- orthorhombic ordered Ge$_{0.5}$Si$_{0.5}$O$_2$ in F222: DFT-PBEsol static permittivity 10.6
- fcc metallic rhodium: PET-OMAD-S (machine-learned potential) volume 13.5 Å³ per atom [experiment: volume = 13.75 Å³/atom (diffraction)]
- orthorhombic Fe$_5$Ni$_4$Pt in Pmmm: DFT-PBE bulk modulus 190 GPa
- tetragonal As$_2$BaCuNi in I-4m2: AM05 (remark: doubtful: it includes the strain energy of another functional's geometry) energy of formation -0.56 eV per atom
- orthorhombic gallium niobate in Pmc2$_1$, neutral oxygen vacancy (site 2 of 4), supercell size: 24 atoms: PBE0@PBE theoretical gap between filled and empty levels 2.474 eV
- cubic LiMnPd$_2$ in Fm-3m, substitutional bismuth impurity at the lithium site, 1/8 substitution: DFT-PBEsol density of states within about 0.4 eV of the Fermi level 0.367 states/eV per atom, spin polarisation near the Fermi level -19.33 %, largest spin moment on one atom 3.821 μB
- CdI2-type FeBr2 in P-3m1: rev-vdW-DF2 density of states within about 0.2 eV of the Fermi level 0.955 states/eV per atom, mean Fermi velocity 1.203 10⁵ m/s, spin polarisation near the Fermi level -100 %, largest spin moment on one atom 3.452 μB [experiment: ordered moment = 4.2 μB (for Fe, 4.2 K)]
- trigonal ordered Mg$_{0.25}$Cd$_{0.5}$Zn$_{0.25}$S in P3m1: MACE-MPA-0 (machine-learned potential) bulk modulus 55 GPa
- monoclinic ordered Hf$_{0.5}$Ti$_{0.5}$SSe in P2/m, 2D form, 1-layer-thick film: r²SCAN+D3(BJ) electron affinity 5.51 eV
- WMoSe4 in P-3m1, neutral H interstitial, 36-atom cell, from the pure elements: PBE+D3(BJ) (remark: doubtful) defect formation energy 1.08 eV
- rhombohedral CaCdF$_4$(11-20) slab in R-3m, d$_{slab}$ = 5.7 Å: HSE06@PBE theoretical smallest direct gap 6.207 eV
- tetragonal MgTe$_3$(100) slab in P-42$_1$m, d$_{slab}$ = 3.9 Å: DFT-r2SCAN electron affinity 3.69 eV